Simulation summary

PET-MAD-S 1.6 (machine-learned potential) predicts that cubic strontium titanium trioxide (under 16 GPa pressure) has a volume of 11.0 Å³ per atom. Experiment gives SrTiO3 (Pm-3m) at ambient pressure a volume of 11.85 Å³/atom (diffraction).
PBEsol gives MoHfO5 in Pmn21 (under 4 GPa pressure) an electron effective mass of 0.99 electron masses.
PBE predicts that Ga2WB2 in Imm2 (-1.6% biaxial strain parallel to (100)) has a volume of 12.6 Å³ per atom.
r2SCAN gives ZnPb2Te3 in I4/mmm (under 1 GPa pressure) (remark: doubtful) a density of states within about 0.2 eV of the Fermi level of 0.062 states/eV per atom.
PBE predicts that GaInCu2O4 in P2/m has a volume of 12.9 Å³ per atom.
LDA predicts that Nb2TiSi6 in C222 (remark: without LO-TO splitting) has a highest zone-center phonon of 415 cm⁻¹.
SevenNet-0 (machine-learned potential) gives C15 Zn2Hf in Fd-3m (+1.5% [001]/[110] shear strain) an energy relative to the unstrained cell of 0.333 meV/atom and a shear stress of 0.431 GPa.
GFN1-xTB (tight binding) gives W4S5Se3 in P3m1 (-1% biaxial strain in the (0001) plane) a hole mass (harmonic mean over directions) of 0.783 m_e, an energy relative to the unstrained cell of 2.538 meV/atom and a mean in-plane stress, positive in tension of -2.331 GPa.